Heusler MnPd2Sb (+0.8% [001] uniaxial strain) was studied in GGA-PBEsol, where its V/N equals 16 Å³ per atom. Experiment gives unstrained MnPd2Sb (Fm-3m) a volume of 16.57 Å³/atom (diffraction).

Within PET-OMAD-S (machine-learned potential), BC8 Ge is found to have an arithmetic mean of the Voigt and Reuss shear moduli of 30.14 GPa, a VRH-averaged elastic modulus E of 77.50 GPa and an energy difference ΔE with respect to the P63/mmc phase of 103.6 meV/atom. In the lab, Ge (Fd-3m) shows a shear modulus of 54.8 GPa and a Young's modulus of 128 GPa.

fcc Co was studied in DFT-LDA, where its V/N equals 10 Å³ per atom. In the lab, Co (Fm-3m) shows a volume of 11.13 Å³/atom (diffraction).

Ga2PAs (Cm) (+4.5% biaxial strain parallel to (001)) was studied in GGA-PBE, where its cell parameter a equals 13.78 Å, its b equals 4.156 Å, its lattice parameter c equals 6.739 Å, its theoretical density equals 4.319 g/cm³, its average distance from each atom to its closest neighbor equals 2.448 Å and its min. As–1NN distance equals 2.499 Å.

GeBiSbSe4 (I-4m2) (2 GPa) was studied in GGA-PBEsol, where its cell parameter a equals 5.649 Å, its lattice parameter c equals 11.13 Å, its theoretical density equals 6.725 g/cm³, its average distance from each atom to its closest neighbor equals 2.766 Å, its min. Sb–1NN distance equals 2.826 Å and its longest Sb–X distance (X = first-shell neighbor) equals 2.839 Å.

Li5TaSe5 (C2/m) was studied in MACE-MPA-0 (machine-learned potential), where its E_form equals -1.0 eV per atom.

Within SevenNet-0 (machine-learned potential), CdZn4O5 (R3m) is found to have an arithmetic mean of the Voigt and Reuss shear moduli of 30.54 GPa, a VRH-averaged elastic modulus E of 84.46 GPa, a C11 of 170.9 GPa, a C12 of 92.70 GPa, a C13 of 86.54 GPa and a C33 of 208.0 GPa.

Within GGA-PBE, TaWCN (R3m) (+1.5% [0001] uniaxial strain) is found to have a DOS near EF (about ±0.2 eV) of 0.306 states/eV per atom and a mean Fermi velocity ⟨vF⟩ of 6.817 10⁵ m/s.

Within r2SCAN meta-GGA, CaSrTi2O6 (Pmm2) (-0.5% biaxial strain parallel to (001)) is found to have a calculated direct gap Eg,dir of 2.772 eV.

Within GGA-PBE, Na2AgNbO4 (P-6m2) is found to have a DOS near EF (about ±0.2 eV) of 0.204 states/eV per atom.

Within PET-OMat-S (machine-learned potential), CaMnFeBi2 (I-4m2) is found to have a K0 of 44 GPa.

Within CHGNet 0.3.0 (machine-learned potential), MgFBr (P63/mmc) (+1.2% [1-100] uniaxial strain) is found to have a V/N of 23 Å³ per atom.

Within PBE+D3, Sn2GeC (P-4m2) is found to have a DOS near EF (about ±0.2 eV) of 0.188 states/eV per atom and a mean Fermi velocity ⟨vF⟩ of 3.733 10⁵ m/s.

YSc4InN6 (Cm) (-1.5% [010] uniaxial strain) was studied in r2SCAN meta-GGA, where its calculated E_gap equals 0.9 eV.

InGa2AlO6 (R3) (ordered R3 structure with 23% unlike-atom pairs) was studied in PET-OMAD-S (machine-learned potential), where its V/N equals 10 Å³ per atom.

Ti3Pd4NiSi8 (Pm) (-1% [100] uniaxial strain) was studied in GGA-PBE, where its DOS near EF (about ±0.4 eV) equals 0.434 states/eV per atom, its energy relative to the unstrained structure equals 0.688 meV/atom and its uniaxial stress σ (positive in tension) equals -1.440 GPa.

Ni2TlS2 (I4/mmm) was studied in GGA-PBEsol, where its cell parameter a equals 3.716 Å, its lattice parameter c equals 12.53 Å, its theoretical density equals 7.408 g/cm³ and its average distance from each atom to its closest neighbor equals 2.425 Å. In experiments on it, a = 3.79, c = 12.77 Å (ThCr2Si2-type tetragonal, 300 K, powder XRD).

Within GGA-PBEsol, CdHg4ZnS6 (Cm) is found to have a cell parameter a of 7.071 Å, a b of 12.25 Å, a lattice parameter c of 7.076 Å, a theoretical density of 6.738 g/cm³, an average distance from each atom to its closest neighbor of 2.444 Å and a lattice angle β of the conventional cell of 109.4 °.

Within PBE+D3(BJ), La3Pb (Pm-3m) is found to have a ν (Hill average) of 0.268, a polycrystalline P-wave velocity of 3.061 km s⁻¹, a transverse elastic wave velocity in the polycrystal of 1.723 km s⁻¹ and a Debye characteristic temperature from elastic data of 181.1 K.

Within GGA-PBEsol, InAlGe (P63/mmc) (6 GPa) is found to have a relative change in volume ΔV/V0 of -14.72 %.

Sn4SeS3 (Pm-3m) was studied in GGA-PBEsol, where its theoretical density equals 5.538 g/cm³, its average distance from each atom to its closest neighbor equals 2.899 Å, its cell parameter a equals 5.798 Å and its mean bond length between the Sn site and its 6 nearest neighbours equals 2.899 Å.

Within PBE+U, EuNi9Ge4 (I4/mcm) is found to have a V/N of 13 Å³ per atom.

Ga3PAs2 (Imm2) was studied in DFT-LDA, where its effective mass of electrons equals 0.05 m₀.

Within PBE+D3(BJ), Ta4MoS8 (P-3m1) (+0.75% [0001] uniaxial strain) is found to have a V/N of 17 Å³ per atom.